Calculated properties

Formula & Space group & Case & Functional & Calculated band gap [eV] & lab value \\
\hline
ScMo$_5$ & Cmmm & - & DFT (LDA) & 0.00 & - \\
(010)-oriented ZrTiTe$_3$ surface & P2$_1$/m & 7.6 Å slab & DFT-HSE06 & 0.35 & - \\
Eu$_3$Bi$_2$S$_4$F$_4$ & I4/mmm & - & HSE06+D3(BJ) & 0.00 & - \\
(110)-oriented Ba$_3$Ga$_4$Si$_2$ surface & C2/m & 16.2 Å slab & MS-PBEl & 0.00 & - \\
Ta$_2$WCu & P4/mmm & - & OFR2 & 0.00 & - \\
Sc2Co2Si & C2/c & - & DFT (LDA) & 0.00 & - \\
(10-10)-oriented Pt$_2$In$_3$ surface & P-3m1 & 11.8 Å slab & DFT-PBEsol & 0.00 & - \\
Ti2Co3Ir & R-3m & - & DFT-PBEsol & 0.00 & - \\
BaYPt2P2 & P-3m1 & (11-20) surface, 6.2 Å film & DFT-PBEsol & 0.00 & - \\
BaAu$_2$GaSi & P4/nmm & - & WC & 0.00 & - \\
(100)-oriented YAgS$_2$ surface & C2 & 10.0 Å slab & TASK & 2.83 & - \\
Y$_6$Ru$_8$BiSb & P2/m & - & PBEsol+DMFT & 0.00 & - \\
(010)-oriented Ni$_3$AgSn$_2$Bi surface & Cm & 10.4 Å slab & HISS & 0.00 & - \\
Pd$_5$Sn & - & (110) film, slab thickness ca. 9 Å, Miller indices {111} in the underlying cubic lattice, Cu substitution at the outermost Pd positions & DFT-HSE06 & 0.00 & - \\
(001)-oriented Sc$_6$Ru$_5$Sn surface & Immm & 13.5 Å slab & HSEsol & 0.00 & - \\
Ti$_8$Ir$_2$Ga & C2/m & - & DFT-HSE06 & 0.00 & - \\
(100)-oriented scandium orthoaluminate perovskite surface & Pnma & 10.4 Å slab & DFT-HSE06 & 4.88 & - \\
(11-20)-oriented NiAu$_2$Sb$_6$ surface & P-31m & 10.2 Å slab & DFT-HSE06 & 0.00 & - \\
(010)-oriented Sc$_7$Ge$_2$Te$_2$ surface & Imm2 & 20.6 Å slab & DFT-HSE06 & 0.00 & - \\
LuPtSn & P-62m & (10-10) surface, 19.1 Å film & DFT-r2SCAN & 0.00 & - \\
(010)-oriented Na$_3$BiO$_4$ surface & P2/c & 13.4 Å slab & HSE06@PBE & 2.55 & bulk Na3BiO4 (monoclinic, P2/c): band gap 2.61 eV (powder) \\
(001)-oriented HgP$_2$ surface & P4$_3$2$_1$2 & 9.8 Å slab & DFT-HSE06 & 1.87 & - \\
(010)-oriented Ba$_2$CN$_2$I$_2$ surface & C2/m & 9.5 Å slab & HISS & 4.48 & - \\
Cu$_2$ZnI$_4$ & I-42m & - & sX-LDA & 3.15 & Cu2ZnI4 (I-42m): band gap 3.1 eV (film, optical absorption) \\